| crystal | space group | case | theory | remark | result | lab value |
|---|---|---|---|---|---|---|
| MgSn2Bi2 | R-3m | - | r2SCAN | - | D_calc 7.494 g/cc; ⟨dNN⟩ 3.061 Å; unit-cell edge length a 4.420 Å; unit-cell parameter c 26.70 Å; average nearest-neighbor distance at the 6-coordinate Bi site 3.081 Å | - |
| cubic K2MnFeC6N6 | Fm-3m | - | vdW-DF-cx | doubtful: it includes the strain energy of another functional's geometry | heat of formation -0.11 eV/atom | - |
| Nb3SnC | Cmcm | - | r2SCAN | - | V/N 16.3 Å^3/atom | - |
| tetragonal TiGe2 | I4/mmm | - | LDA | - | V/N 15.4 Å^3/atom | TiGe2 (Fddd): volume 15.97 Å³/atom (diffraction) |
| tetragonal HfTiNbSn | P4mm | biaxially strained by +0.8% in the (001) plane | HISS | - | computed electronic band gap 0.00 eV | - |
| monoclinic TiTa2SnS8 | P2/m | - | rVV10 | - | K0 40 GPa | - |
| Al4Se3S | P3m1 | - | LDA | - | computed electronic band gap 1.16 eV | - |
| cubic Cu | Fm-3m | uniaxial [001] strain of -1.5% | PBEsol | - | computed electronic band gap 0.00 eV | unstrained Cu (Fm-3m): band gap 0 eV (a metal, no gap) |